When IrGe (Pnma) is measured, the formation enthalpy is -66.2 kJ/mol (by direct synthesis calorimetry).
Q: What does PBEsol give for IrGe [Pnma]?
A: The formation energy is -0.33 eV per atom.

Q: What does HSE06 give for SrLaZnRuO6 [Pc]?
A: The formation energy is -2.21 eV per atom.

Q: What does r2SCAN+U give for NiSc<sub>2</sub>IrO<sub>6</sub> [P2<sub>1</sub>/c]?
A: The formation energy is -2.43 eV per atom.

Task: estimate the r2SCAN+rVV10 result for Zr<sub>3</sub>NbSe<sub>8</sub> [R-3m].
Answer: formation energy -1.38 eV per atom

Task: estimate the r²SCAN result for Nb<sub>5</sub>Ge<sub>3</sub>H [I4/mcm] (without spin polarization).
Answer: formation energy -0.54 eV per atom

Q: What does r²SCAN give for Sr2InOsO6 [P21/c]?
A: The formation energy is -2.23 eV per atom.

Task: estimate the r2SCAN+U+rVV10 result for Cu<sub>6</sub>CrO<sub>8</sub> [Fm-3m].
Answer: formation energy -0.93 eV per atom

Task: estimate the r2SCAN+rVV10 result for Na<sub>2</sub>OsO<sub>4</sub> [P-62m].
Answer: formation energy -1.55 eV per atom

Q: What does r²SCAN give for Zr<sub>2</sub>ZnC [P6<sub>3</sub>/mmc]?
A: The formation energy is -0.58 eV per atom.

Q: What does r²SCAN give for Na2AgF4 [P21/c]?
A: The formation energy is -2.29 eV per atom.

Q: What does r2SCAN+rVV10 give for MnN [F-43m]?
A: The formation energy is -0.49 eV per atom.

Task: estimate the HSEsol result for Y<sub>2</sub>MnFeO<sub>6</sub> [P2<sub>1</sub>/c].
Answer: formation energy -2.89 eV per atom

Q: What does r²SCAN give for PdIn<sub>2</sub> [Fm-3m]?
A: The formation energy is -0.48 eV per atom.

Task: estimate the r²SCAN result for Th3AuC [Cmcm].
Answer: formation energy -0.51 eV per atom

Task: estimate the r²SCAN result for Ag2MgSnSe4 [P-42m].
Answer: formation energy -0.57 eV per atom

Q: What does r²SCAN give for NbMn<sub>2</sub>NiAs<sub>2</sub> [Pmc2<sub>1</sub>]?
A: The formation energy is -0.43 eV per atom.

Task: estimate the r²SCAN result for wurtzite-derived MgGeN<sub>2</sub>.
Answer: formation energy -0.73 eV per atom

Q: What does r2SCAN+rVV10 give for InAlO2 [R-3m]?
A: The formation energy is -2.44 eV per atom.

In the lab, Ag2O2 (P21/c) shows a formation enthalpy of -5.8 kcal/mol (298 K).
Task: estimate the r²SCAN result for AgO [P4<sub>2</sub>/mmc].
Answer: formation energy -0.15 eV per atom

Task: estimate the r²SCAN result for Tl<sub>6</sub>TeO<sub>12</sub> [R-3].
Answer: formation energy -0.89 eV per atom

As measured, CoCr2O4 (Fd-3m) has a formation enthalpy of -1430 kJ/mol (298 K, thermochemical tables).
Task: estimate the r²SCAN result for spinel CoCr<sub>2</sub>O<sub>4</sub> [Fd-3m].
Answer: formation energy -2.13 eV per atom

Q: What does r²SCAN give for ZrNbC<sub>2</sub> [R-3m]?
A: The formation energy is -0.84 eV per atom.

Task: estimate the r²SCAN result for Cu<sub>2</sub>ZnGeTeS<sub>3</sub> [Cm].
Answer: formation energy -0.44 eV per atom

Task: estimate the r²SCAN result for Sc3Te2 [Pnma].
Answer: formation energy -1.09 eV per atom